Simulation summary

1. Ca3YS4 [Pmmm]: r²SCAN density ρ 3.14 g/cm3, signed distance to the hull of all other phases (positive above) 17 meV atom⁻¹, crystal binding energy relative to isolated atoms 5.16 eV/atom, electronic DOS g(E_F) 0.24 per eV per atom
2. Sc2SbTe [R-3m]: r²SCAN shear modulus μ 40 GPa, modulus of elasticity 101 GPa
3. GeTeO5 [P2_1/c], carriers: electrons: HSE06 with spin-orbit coupling where it matters, at 300 K density of states effective mass for electrons m_de with the HSE06 hybrid functional 0.30 m₀
4. TlCa5Ge9O24 [P1]: HSE calculated E_g 1.74 eV
5. Ag2CdSnSeS3 (001) [Cm]: r²SCAN+rVV10 (remark: may be polar) surface energy 1.01 J/m2
6. Ga4Ti7O16 (0001) [R-3m]: r²SCAN surface energy 0.41 J/m2
7. PdGaGe2Ir2Te3 [P2_1/c]: r²SCAN+rVV10 cell volume per atom 20.3 Å^3/atom
8. Cs2Hg3C22 [Cmcm]: r²SCAN E_form -0.04 eV/atom
9. Ba2MoO5 [Pna21], (110) surface: r²SCAN surface energy 0.48 J/m2
10. NaNbSeS [P63mc]: the study of doping limits (r²SCAN+rVV10, against HSE06's band edges) p-type doping limit above the VBM -2.81 eV, upper limit of the Fermi level under n-type doping, measured down from the CBM 0.59 eV
11. Ba16TiOsW6O40 [P1]: HSE cell volume per atom 15.4 Å^3/atom
12. Zn16PbGe8Si7As32 [P-4]: r²SCANh calculated band-gap energy (incl. SOC) 1.33 eV, density ρ 5.18 g/cm3, signed distance to the hull of all other phases (positive above) 9 meV atom⁻¹
13. ScTa2N2 (0001) [R-3m]: r²SCAN vacuum work function 3.70 eV
14. Cu3Ga2IrO6 [C2/m]: r²SCAN+U density ρ 7.57 g/cm3, signed distance to the hull of all other phases (positive above) 45 meV atom⁻¹
15. RbAgHfTe2S (10-1) [P2_1/m]: r²SCAN (remark: may be polar) surface energy 0.55 J/m2
16. Bi4Ti9O18 [P-1]: r²SCAN magnetization M 0.00 μB/atom
17. GeW18S35 (10-13) [P3m1]: r²SCAN+rVV10 (remark: may be polar) surface energy 0.85 J/m2
18. SiB3O6 [Pa-3]: r²SCAN density ρ 1.72 g/cm3, signed distance to the hull of all other phases (positive above) 81 meV atom⁻¹, crystal binding energy relative to isolated atoms 6.56 eV/atom
19. TlLuZnS3 [Cmcm]: r²SCAN cell volume per atom 24.0 Å^3/atom
20. TaFeRu2 [Fm-3m]: r²SCAN E_form -0.31 eV/atom
21. CuAl5O8 [F-43m]: r²SCAN shear modulus μ 93 GPa, modulus of elasticity 244 GPa
22. FeAsO4 [Pnma]: r²SCAN+U+rVV10 cell volume per atom 12.2 Å^3/atom [experimental value: FeAsO4 (P21/c): volume 12.36 Å³/atom (diffraction)]
23. Ta4Pt4In3Ga [P-43m]: r²SCAN+rVV10 magnetization M 0.00 μB/atom
24. Lu2Zr3C2O4 [P-3m1]: r²SCAN E_form -2.57 eV/atom